Compound	Symmetry	System	Functional	Result	measured
palladium silicide	Pnnm	10 GPa	r²SCAN	DOS near E_F (about ±0.4 eV) 0.400 states/eV per atom	-
HfZr₂NbO₈	Pmm2	+3% strain applied along the [100] axis	PBEsol	longest Hf–neighbour distance in the first coordination sphere 2.088 angstrom; average strain perpendicular to the loading direction -0.908 %	-
Lu₃InN	Pm3̄m	at the lattice parameters of Pr₃InN	TPSS	theoretical bandgap 0.00 eV	-
rhombohedral boron nitride	-	-	rev-vdW-DF2	volume per atom 8.8 Å³ per atom	BN (F-43m): volume = 5.91 Å³/atom (diffraction)